Calculated properties

Task: estimate the DFT (r2SCAN) result for YNiPb [P6_3/mmc].
Answer: electronic density of states near the Fermi level (within about 0.2 eV) 0.506 states/eV per atom

Q: What does DFT (LDA) give for NpCo2 [Fd-3m] (biaxial ε∥ = +2.25%, (001) plane)?
A: The electronic density of states near the Fermi level (within about 0.2 eV) is 1.963 states/eV per atom, the spin polarisation in the vicinity of the Fermi level is 49.06 %, the maximum spin magnetic moment on a single atom is 1.917 Bohr magnetons, the strain energy Es is 8.704 meV atom⁻¹ and the half-trace of the in-plane stress tensor (compression negative) is 4.596 GPa.
In experiments on unstrained NpCo2 (Fd-3m), the ordered moment is 0.5 μB (powder, for Np, 5 K, polarized neutron diffraction at 60 kOe).

Q: What does DFT (r2SCAN) give for FeAg8 [I4/mmm]?
A: The electronic density of states near the Fermi level (within about 0.2 eV) is 0.599 states/eV per atom, the spin polarisation in the vicinity of the Fermi level is -56.97 % and the maximum spin magnetic moment on a single atom is 3.194 Bohr magnetons.

Task: estimate the DFT (r2SCAN) result for SrMoF6 [R-3m].
Answer: electronic density of states near the Fermi level (within about 0.2 eV) 0.739 states/eV per atom, spin polarisation in the vicinity of the Fermi level 100 % and maximum spin magnetic moment on a single atom 1.736 Bohr magnetons

Task: estimate the DFT (r2SCAN) result for MnRh5Cu2 [I4/mmm] (biaxial ε∥ = -0.8%, (100) plane).
Answer: electronic density of states near the Fermi level (within about 0.2 eV) 1.091 states/eV per atom, spin polarisation in the vicinity of the Fermi level 39.60 %, maximum spin magnetic moment on a single atom 3.669 Bohr magnetons, strain energy Es 1.402 meV atom⁻¹ and half-trace of the in-plane stress tensor (compression negative) -2.191 GPa

Task: estimate the vdW-DF3-opt2 result for Ge5SiC4 [Imm2].
Answer: electronic density of states near the Fermi level (within about 0.2 eV) 0.246 states/eV per atom

Task: estimate the hybrid DFT (HSE06) result for CoAl6Ge2 [P-6].
Answer: electronic density of states near the Fermi level (within about 0.2 eV) 0.208 states/eV per atom

Task: estimate the MS2 result for MgTaNi2 [P4/mmm].
Answer: electronic density of states near the Fermi level (within about 0.2 eV) 0.533 states/eV per atom and average Fermi velocity 4.000 10⁵ m/s

Q: What does WC give for In2Se3 [R-3m] (at 2 GPa) (remark: doubtful)?
A: The electronic density of states near the Fermi level (within about 0.2 eV) is 0.890 states/eV per atom.

Q: What does r2SCAN+SOC give for ZrNi2Si2 [I4/mmm] (biaxial ε∥ = -1%, (100) plane)?
A: The electronic density of states near the Fermi level (within about 0.2 eV) is 0.529 states/eV per atom.

Task: estimate the r2SCAN-L result for Ti4Mo [I4/m] (+1.5% [100] uniaxial strain).
Answer: electronic density of states near the Fermi level (within about 0.2 eV) 1.533 states/eV per atom

Q: What does r2SCAN+SOC give for Zr5Sn2C3 [R-3m]?
A: The electronic density of states near the Fermi level (within about 0.2 eV) is 0.275 states/eV per atom.

Task: estimate the rev-vdW-DF2 result for VW2Si6 [Immm] (external pressure of 12 GPa).
Answer: electronic density of states near the Fermi level (within about 0.2 eV) 0.287 states/eV per atom

Task: estimate the DFT (r2SCAN) result for TiNbGe2Si2 [C2] (-2.4% uniaxial strain along [010]).
Answer: electronic density of states near the Fermi level (within about 0.2 eV) 0.260 states/eV per atom, strain energy Es 7.892 meV atom⁻¹ and uniaxial tensile stress (negative in compression) -6.984 GPa

Task: estimate the DFT (r2SCAN) result for TaMoSi3C5 [R3m].
Answer: electronic density of states near the Fermi level (within about 0.2 eV) 0.348 states/eV per atom

Task: estimate the LAK result for Fe2P-type palladium silicide (+1.5% uniaxial deformation along [11-20], cell otherwise fixed).
Answer: electronic density of states near the Fermi level (within about 0.2 eV) 0.203 states/eV per atom